Computed values

formula; symmetry; case; experimental value; functional; remark; result
Hf1 Se4 Zr1; I4̄m2; Vac_Hf⁰, 30-atom supercell, referenced to the pure elements; -; PET-OMat-S (machine-learned potential); -; defect formation energy 5.91 eV
(0 1 0)-oriented Ge1 Ni1 Pd1 surface; Amm2; 22.2 Å slab; -; DFT-PBE; -; workfunction 4.63 eV
Nb1 P1 S1; Immm; -; a = 3.438, b = 4.725, c = 11.88 Å (diffraction, on the paper's own axes); DFT-PBE; -; "lattice parameter a 3.457 Å; b 4.724 Å; c 11.99 Å"
Co2Pd; -; (110) film, about 7 Å thick ({100} on the underlying cubic axes); -; DFT-PBEsol; -; "density of electronic states g(E) within roughly 0.2 eV on either side of the Fermi level 1.076 states/eV per atom; degree of spin polarisation around E_F -68.85 %; largest local spin magnetic moment μ_spin 1.920 μ_B"
(0 1 0)-oriented Pd1 Pt1 Si2 surface; P2₁/m; 3.6 Å slab; -; DFT-r2SCAN; -; density of electronic states g(E) within roughly 0.2 eV on either side of the Fermi level 0.584 states/eV per atom
(0 0 1)-oriented Ag1 Ca1 surface; Cmcm; 9.1 Å slab; -; DFT-PBEsol; -; surface energy γ 0.77 J/m^2
Mg2 S1 Se1; P3m1; Cl_Se (site 1 of 2), substitution level 1/8; -; DFT-PBE; -; "lattice parameter a 4.146 Å; c 13.53 Å; average nearest-neighbor distance at the 4-coordinate dopant site 2.656 Å; relative change in volume per atom 1.045 %"
Ge1 Hg1 V6; Pm3̄; -; -; vdW-DF2; -; largest local spin magnetic moment μ_spin 0.007 μ_B
SnSiC2; P-4m2; -; -; DFT-r2SCAN; -; enthalpy of mixing ΔH_mix from the F4̄3m end members SiC and SnC 116.3 meV/atom
Ga1 Ge1 O7 Sc1 Si1; P1; -; -; DFT-PBEsol; -; ε(0) 11.3
YbMg2Bi2; P-3m1; under -1.2% of biaxial strain in the (0001) plane; unstrained YbMg2Bi2 (CaAl2Si2 type, trigonal, P-3m1): a = 4.732, c = 7.665 Å (300 K, neutron powder diffraction); DFT-PBE; -; "lattice parameter a 4.708 Å; c 7.714 Å"
Ag1 O1; P4₂/mmc; Vac_Ag⁰, periodic cell with 32 atoms; -; DFT-r2SCAN; -; density of electronic states g(E) within roughly 0.4 eV on either side of the Fermi level 0.458 states/eV per atom
Cu1 O2 Zn1; P3m1; P_O (next to 3 Cu and 1 Zn), substitution level 1/18; -; DFT-PBEsol; -; ΔE_sub 1.90 eV
Hf1 N3 Ti2; P3̄m1; Sn_Ti, substitution level 1/8; -; DFT-PBEsol; -; "lattice parameter a 3.092 Å; c 7.478 Å; average nearest-neighbor distance at the 6-coordinate dopant site 2.172 Å; relative change in volume per atom 2.955 %"
As1 Bi2 S3 Sb1 Te3; -; nanosheet; -; MACE-MPA-0 (machine-learned potential); doubtful: the cell and its end members may not have kept one structure; ΔE_mix vs. isostructural 2D Bi₂Sb₂S₃Te₃ and 2D Bi₂As₂S₃Te₃ 4.725 meV/atom
Hf1 Se6 Zr1; Pm; nanosheet, layer count 1; -; PBE+D3(BJ); doubtful; EA 5.01 eV
(112̄0)-oriented Cd1 Hg1 Se2 surface; P3m1; 8.7 Å slab; -; DFT (LDA); -; EA 4.79 eV
calcite-type ZnCO₃; -; Vac_Zn⁰, periodic cell with 40 atoms; -; DFT (LDA); doubtful: the moment doesn't fit the electron count, so bands are partly filled on this k-mesh; "cell spin magnetic moment 1.488 μ_B; largest local spin magnetic moment μ_spin 0.079 μ_B"
Cs2 Te3; Cc; Vac_Te⁰ (7-fold site), 30-atom supercell, Cs-rich conditions; -; DFT-r2SCAN; doubtful: it includes the strain energy of another functional's geometry; defect formation energy -0.79 eV
Ge1 Te1; -; Te_Ge⁰ in a sheet, periodic cell with 36 atoms; -; DFT-HSE06; -; "calculated maximum gap around the Fermi energy 0.660 eV; calculated electronic gap between occupied and empty levels 0.660 eV"
WSeS; C2/m; sheet, 1 layer; -; optB86b-vdW; -; IP 5.50 eV
La1 Li1 O6 Ti2; Pmm2; Hf_Ti, substitution level 1/8; -; r2SCAN+D3(BJ); doubtful: it includes the strain energy of another functional's geometry; ΔE_sub -0.68 eV
C3 Nb2 Ta1; P2/m; Hᵢ⁰, 24-atom supercell, referenced to the pure elements; -; PET-OMat-S (machine-learned potential); -; defect formation energy 1.70 eV
Ni1 Pd1 Si1; P6̄2m; -; -; DFT-r2SCAN; -; "lattice parameter a 6.080 Å; c 3.503 Å"
N2 Ti1 Zr1; P6̄m2; -; -; DFT-r2SCAN; -; "lattice parameter a 3.069 Å; c 5.305 Å"
(0001)-oriented beta-Ge₃N₄ surface; P6₃/m; 6.2 Å slab; -; DFT-PBE; -; "avg. NN distance r_NN 1.798 Å; vertical distance between the film's topmost and bottommost nuclei 5.292 Å; min. internuclear distance 1.745 Å"
(101̄0)-oriented N1 Zr1 surface; P6₃/mmc; 8.2 Å slab; -; DFT-PBEsol; -; "avg. NN distance r_NN 2.224 Å; vertical distance between the film's topmost and bottommost nuclei 6.870 Å; min. internuclear distance 2.190 Å"
As1 Nb3 P5 Ta3; Cm; -; -; DFT-PBEsol; -; average distance between Nb and its 6 nearest neighbours 2.536 Å
Ni2GeSi; Pmn21; (100) surface, 8.5 Å film; -; DFT-PBE; -; workfunction 4.66 eV
(1 0 0)-oriented Au1 Ga1 surface; Pnma; 9.3 Å slab; -; DFT-PBE; -; workfunction 4.29 eV
S1 Se3 Ta1 W1; P3m1; Fe_W, substitution level 1/4; -; optB88-vdW; -; "density of electronic states g(E) within roughly 0.4 eV on either side of the Fermi level 0.515 states/eV per atom; degree of spin polarisation around E_F 18.89 %; cell spin magnetic moment 1.919 μ_B; largest local spin magnetic moment μ_spin 2.066 μ_B"
CsKAg2TiTe4; Pma2; -; -; DFT-r2SCAN; -; CBM effective mass 1.05 mₑ